We ran PBEsol on cubic perovskite CsCdBr3 and found that its atomic volume is 33.0 Å3/atom. Experiment gives CsCdBr3 (Pm-3m) a volume of 30.28 Å³/atom (diffraction). When Cu3Au-type Pt3Sn (under an applied pressure of 12 GPa) is calculated with LDA, the atomic volume is 15.0 Å3/atom. Measurements on Pt3Sn (Pm-3m) at ambient pressure find a volume of 16.00 Å³/atom (diffraction). We ran MS2 on MgHgS2 (space group P-4m2) (-3% uniaxial strain along [001]) and found that its atomic volume is 24.1 Å3/atom. We ran LDA on Ba (space group Im-3m) (-1.2% uniaxial strain along [111]) and found that its atomic volume is 49.2 Å3/atom. As measured, unstrained Ba (Im-3m) has a volume of 62.50 Å³/atom (5 K, diffraction).